Computed values

According to r2SCAN+rVV10, NbLi4O4 in I4/m, no. 87 has a density of states N(E) averaged over approximately EF ± 0.2 eV of 0.029 states/eV per atom.

At the DFT-LDA level, tetrataenite (NiFe) (+1% isotropic strain within the (001) plane) shows a V/N of 10.5 Å^3/atom. Experiment gives unstrained NiFe (P4/mmm) a volume of 11.49 Å³/atom (diffraction).

According to revPBE, HfSrP2 in R-3m, no. 166 (at 2 gigapascals) has a calculated bandgap of 0.00 eV.

At the HSE06@PBE level, TeSe11 in C2 shows a calculated bandgap of 0.86 eV.

According to LAK, a sheet of SnGePCl has a calculated bandgap of 1.65 eV.

According to DFT-LDA, SbNbC2 in R3m, no. 160 has a calculated smallest direct gap of 1.323 eV.

At the MACE-MPA-0 (machine-learned potential) level, Nb3CN2 in Immm shows a total energy with respect to the Pmmn-ordered phase of -0.284 meV atom⁻¹.

According to DFT (PBE), PdCo in Imma, no. 74 has a calculated bandgap of 0.00 eV. Experimentally, Pd0.5Co0.5 (alloy) has a band gap of 0 eV (metallic, no gap).

According to PET-OMat-S (machine-learned potential), Al4Sn in R-3m, no. 166 has a C44 of 1.77 GPa.

At the r2SCAN meta-GGA level, a sheet of GeS shows an electron affinity χ of 3.33 eV.

According to DFT (PBE), CdZn4SSe4 in Imm2 (+1.2% shear strain between [001] and [100]) has a conduction-band effective mass of 0.10 mₑ.

According to GW (G₀W₀@PBE), Al2Ga2P3As in Amm2, no. 38 (shear strain of +5.4% between the [001] and [010] directions) has a calculated smallest direct gap of 1.895 eV.

At the DFT (PBE) level, As8Te9 in R-3m shows a density of states N(E) averaged over approximately EF ± 0.4 eV of 0.179 states/eV per atom.

At the GFN1-xTB (tight binding) level, Al3Ga3P5As in P3m1, no. 156 shows a C44 of 29.76 GPa.

At the DFT (PBEsol) level, a 2D form of NbAlSe2Te2 shows a vacuum work function of 4.95 eV.

At the SevenNet-l3i5 (machine-learned potential) level, Fe3InO6 in R3, no. 146 (+2% isotropic strain within the (0001) plane) shows an E(ε) − E(0) of 8.739 meV atom⁻¹ and an average in-plane stress (σxx + σyy)/2 (tensile > 0) of 6.200 GPa.

According to DFT (PBEsol), wurtzite magnesium oxide (remark: doubtful; without LO-TO splitting) has a maximum zone-center phonon frequency (no LO-TO splitting) of 520 cm^-1. In the lab, MgO (rocksalt, Fm-3m) shows a highest zone-centre phonon of 396 cm⁻¹ (single crystal, 300 K, infrared spectroscopic ellipsometry).

At the PBEsol+D3(BJ) level, Bi2O2Se (bismuth oxyselenide) in I4/mmm, no. 139 (-2.4% [001] uniaxial strain) shows a V/N of 17.8 Å^3/atom. Experimentally, unstrained Bi2O2Se (I4/mmm) has a volume of 18.49 Å³/atom (diffraction).

According to SCAN, SnHf2GeO8 in Cmmm, no. 65 (+0.5% isotropic strain within the (001) plane) has a hole eff. mass (directional harmonic avg.) of 1.770 mₑ.

At the DFT (PBEsol) level, Mg2PbSeTe2 in Imm2, no. 44 (remark: doubtful) shows a conduction-band effective mass of 0.52 mₑ.

At the DFT-LDA level, AlGaMn2Ge2 in P4mm, no. 99 (-2.4% isotropic strain within the (110) plane) shows a magnetic moment per atom of 0.48 μB per atom.

At the r2SCAN meta-GGA level, Nd2O2Se (neodymium oxyselenide) in P-3m1, no. 164 shows a maximum local spin moment of 2.678 μ_B.

According to DFT-LDA, rock-salt niobium carbide in Fm-3m, no. 225 (+2.25% isotropic strain within the (001) plane) has a V/N of 11.5 Å^3/atom. Experiment gives unstrained NbC (Fm-3m) a volume of 11.16 Å³/atom (diffraction).

According to DFT (PBEsol), GaAl3O6 in R3, no. 146 (-1% isotropic strain within the (0001) plane) has a conduction-band effective mass of 0.39 mₑ.